First-principles data

G0W0 from r2SCAN predicts that Cs2ScBr5 in No. 123 has a least direct gap by G0W0 from r2SCAN of 5.68 eV and an excess of the least direct gap over the band gap by G0W0 from r2SCAN of 0.06 eV.
G0W0 from r2SCAN predicts that MgS4 in No. 5 has a least direct gap by G0W0 from r2SCAN of 4.07 eV and an excess of the least direct gap over the band gap by G0W0 from r2SCAN of 0.43 eV.
G0W0 from r2SCAN gives erbium orthovanadate in No. 141 (remark: 4f levels left out) a least direct gap by G0W0 from r2SCAN of 5.20 eV and an excess of the least direct gap over the band gap by G0W0 from r2SCAN of 0.00 eV.
G0W0 from r2SCAN predicts that wurtzite AlN in P63mc has a least direct gap by G0W0 from r2SCAN of 6.36 eV and an excess of the least direct gap over the band gap by G0W0 from r2SCAN of 0.00 eV. Experiment gives it a band gap of 6.0 eV (wurtzite, 300 K).
G0W0 from r2SCAN predicts that Ba3In2P4 in No. 15 (start: r²SCAN) has a least direct gap by G0W0 from r2SCAN of 1.96 eV and an excess of the least direct gap over the band gap by G0W0 from r2SCAN of 0.00 eV.
G0W0 from r2SCAN gives cesium hexaiodoplatinate in No. 225 (start: r²SCAN) a least direct gap by G0W0 from r2SCAN of 1.85 eV and an excess of the least direct gap over the band gap by G0W0 from r2SCAN of 0.00 eV. When it is measured, the optical gap is 1.3 eV (powder, UV-vis-NIR with integrating sphere).
G0W0 from r2SCAN predicts that BeHCl in P21/c (start: r²SCAN) has a least direct gap by G0W0 from r2SCAN of 8.74 eV and an excess of the least direct gap over the band gap by G0W0 from r2SCAN of 0.00 eV.
G0W0 from r2SCAN predicts that KNa2VO4 in No. 121 (start: r²SCAN) has a least direct gap by G0W0 from r2SCAN of 6.87 eV and an excess of the least direct gap over the band gap by G0W0 from r2SCAN of 0.00 eV.
G0W0 from r2SCAN gives strontium lithium hydride in No. 164 a least direct gap by G0W0 from r2SCAN of 4.19 eV and an excess of the least direct gap over the band gap by G0W0 from r2SCAN of 0.01 eV.
G0W0 from r2SCAN predicts that CsKS3 in Cmc21 has a least direct gap by G0W0 from r2SCAN of 3.59 eV and an excess of the least direct gap over the band gap by G0W0 from r2SCAN of 0.10 eV.
G0W0 from r2SCAN gives LiSr2ReO6 in No. 87 a least direct gap by G0W0 from r2SCAN of 3.82 eV and an excess of the least direct gap over the band gap by G0W0 from r2SCAN of 0.00 eV.
G0W0 from r2SCAN predicts that ScOI in Pmmn has a least direct gap by G0W0 from r2SCAN of 4.56 eV and an excess of the least direct gap over the band gap by G0W0 from r2SCAN of 0.17 eV.
G0W0 from r2SCAN predicts that Rb2In2H3 in No. 12 (start: r²SCAN) has a least direct gap by G0W0 from r2SCAN of 1.30 eV and an excess of the least direct gap over the band gap by G0W0 from r2SCAN of 0.06 eV.
G0W0 from r2SCAN predicts that K2NaBF6 in Fm-3m has a least direct gap by G0W0 from r2SCAN of 12.03 eV and an excess of the least direct gap over the band gap by G0W0 from r2SCAN of 0.00 eV.
G0W0 from r2SCAN gives lithium hexafluorophosphate in No. 149 (start: r²SCAN) a least direct gap by G0W0 from r2SCAN of 14.18 eV and an excess of the least direct gap over the band gap by G0W0 from r2SCAN of 0.21 eV.
G0W0 from r2SCAN gives TaBr4F in I4/m a least direct gap by G0W0 from r2SCAN of 3.80 eV and an excess of the least direct gap over the band gap by G0W0 from r2SCAN of 0.06 eV.